How well do first-principles methods describe KBS4O12Cl4 (Cc)?

### Volume
| source | value | notes |
|---|---|---|
| r2SCAN | 18.94 Å³/atom | calculated |
| lab | 18.45 Å³/atom | diffraction |